formula; symmetry; system; measured; functional; remark; result
AuInO2; #166; -; -; HSE06; -; compression modulus 140 GPa
RbK3Br4F4; Amm2; -; -; PBEsol; -; heat of formation -1.89 eV per atom
Al2B2GaN5; #44; -; -; PBEsol; -; heat of formation -1.04 eV per atom
M-O4TaY; #15; at 4.5 GPa; O4TaY (C2/c) at ambient pressure: highest zone-centre phonon 825 cm⁻¹ (powder, Raman at room temperature); MACE-MPA-0 (machine-learned potential); without LO-TO splitting; highest phonon wavenumber at q = 0 (without LO–TO splitting) 795 1/cm
Ta2RuCN2; Pm; -; -; PET-OMAD-S (machine-learned potential); -; heat of formation -0.29 eV per atom
Ag3S3SeTa; #160; -; -; PBEsol; -; static εr 5.5
In2La2N7Sc3; #160; on the lattice of Y2Sc3In2N7; -; HSE06; -; theoretical Eg (direct) 1.613 eV
BaKSb; #129; -; -; PBEsol; -; theoretical Eg (direct) 0.816 eV
γ-InSe; #160; -2% biaxial strain in the (0001) plane; "unstrained InSe (rhombohedral, R3m): density 5.53 g/cm³; unstrained InSe (γ-3R, R3m): a = 4, c = 24.946 Å (single crystal)"; r²SCAN+D3(BJ); -; "a-axis length 3.943 angstrom; length of lattice vector c 25.68 angstrom; ρ_calc 5.586 g cm⁻³; average nearest-neighbor distance ⟨dNN⟩ 2.626 angstrom; minimum first-shell coordination distance d_min of In 2.626 angstrom; d_max from In to its first coordination shell 2.782 angstrom"
BeCd2MgSeTe3; #8; -; -; PBEsol; -; me* 0.13 m₀
PdPt2S5Te; #8; -; -; rVV10; -; heat of formation -0.38 eV per atom
Ca3Cu2P4Zn2; #164; -4.5% uniaxial strain along [0001], other dimensions held; -; PET-MAD-S 1.6 (machine-learned potential); without LO-TO splitting; highest phonon wavenumber at q = 0 (without LO–TO splitting) 329 1/cm
ThOHBr; R-3m; on the lattice of ThOHCl; -; LDA (VWN); -; theoretical Eg (direct) 3.368 eV
LiNbO3-type O3SnZn; #161; -; -; PBEsol; doubtful; "average high-frequency dielectric constant 4.955; mean long-wavelength refractive index 2.226"
B3 MgS; -; -; -; r²SCAN+D4; -; theoretical band gap Eg 4.19 eV
SnTi2; #139; +2.4% shear strain between [001] and [100]; -; r²SCAN-L; -; "N(E) within ~0.2 eV of EF 1.121 states/eV per atom; average vF 1.803 10⁵ m/s; strain energy 3.088 meV/atom; shear stress 2.243 GPa"
CdHg3Rh2; #65; -; -; PBEsol; -; heat of formation 0.03 eV per atom
orthorhombic Bi2O5Si; #36; -1% biaxial strain in the (100) plane; -; HSE06; -; theoretical band gap Eg 4.15 eV
Ni5Ta; #65; -; -; vdW-DF-C09; -; theoretical band gap Eg 0.00 eV
C2Co4LaNi2Sc; #139; -; -; PET-OMat-S (machine-learned potential); -; "isotropic shear modulus μ (Hill approximation) 44.92 GPa; VRH Young's modulus 123.9 GPa; maximum zone-centre vibrational frequency of the computational cell 580.9 1/cm; ν (Hill average) 0.379"
face-centered cubic Au; -; -; -; HISS; -; "N(E) within ~0.2 eV of EF 0.222 states/eV per atom; average vF 17.28 10⁵ m/s"
AlCdPSe; #160; -; -; M05; -; theoretical band gap Eg 3.33 eV
Cu2RuTi; #216; -; -; r2SCAN; -; heat of formation -0.13 eV per atom
Mg3O5Zn2; #71; at 4 GPa; -; HSE06; -; theoretical band gap Eg 4.65 eV